Computed values

Crystal; Symmetry; Method; Remark; Result; expt.
wurtzite AlN; -; DFT-LDA; of the electrons alone, at long wavelengths; "index of refraction 2.11; birefringence δ 0.0523"; refractive index = 2.15 (infrared)
benitoite-type BaTiSi3O9; -; RPBE; -; cell volume per atom 14 Å^3/atom; volume = 13.31 Å³/atom (diffraction)
orthorhombic RbY(TeO3)2; No. 62; B3LYP; -; computed band gap E_g 5.0 eV; -
orthorhombic LiClO4; No. 62; revPBE+D3; -; cell volume per atom 12 Å^3/atom; volume = 11.91 Å³/atom (173 K, diffraction)